DFT results

CoF6Ga (R-3), +1.5% strain along the [0001] axis, no transverse cell relaxation by PBEsol+DMFT => calculated band-gap energy 4.59 eV
Mg3ZnSTeSe2 (Amm2) by r2SCAN => lowest zone-center optical phonon frequency (negative if imaginary) 47.91 cm-1
BaTi2O5 (Pnma), +1.5% biaxial strain in the (100) plane by r2SCAN => length of lattice vector a 10.09 angstrom, unit cell dimension b 3.984 angstrom, lattice constant c 11.09 angstrom, mass density 4.663 g/cm³, nearest-neighbor distance averaged over all atoms 1.941 angstrom, shortest bond length from O to its first coordination sphere 1.746 angstrom; vs measured: BaTi2O5 (Pnma): a = 10.238, b = 3.927, c = 10.928 Å (diffraction, on the paper's own axes); unstrained BaTi2O5 (monoclinic, C2): density = 5.2 g/cm³ (single crystal)
GaIn2P3 (P-4m2) by vdW-DF3-opt2 => calculated smallest valence-to-conduction band gap at the same k-point 0.551 eV
C4NbW2Zr (P2/m) by PET-OMAD-S (machine-learned potential) (remark: without LO-TO splitting) => highest phonon wavenumber at q = 0 (without LO–TO splitting) 712 cm-1
stibivanite (O5Sb2V) (C2/c), spin polarisation off by PBEsol => atomic volume 14.3 Å3/atom; vs measured: O5Sb2V (C2/c): volume = 14.76 Å³/atom (diffraction)
AlCoIrMn (P4_2/mmc) by PBEsol => DOS within ~0.4 eV of EF 0.432 states/eV per atom, spin polarisation in the vicinity of the Fermi level 67.51 %, largest local spin magnetic moment μ_spin 2.961 μB, ΔE vs. F-43m order 3.448 meV/atom
O8Sr2Zr3 (C2/m), under 4 GPa pressure by PBEsol => atomic volume 14.6 Å3/atom
CdO6SnZn3 (R3m) by SevenNet-0 (machine-learned potential) => formation energy per atom -1.35 eV per atom
PtS3SnTe (P3m1) by HSE06 => calculated band-gap energy 0.00 eV
AlKSe2 (I-42d), under 6 GPa pressure by r2SCAN => calculated band-gap energy 3.48 eV
LaPd2Zn2 (I4/mmm) by HSE06 => formation energy per atom -0.76 eV per atom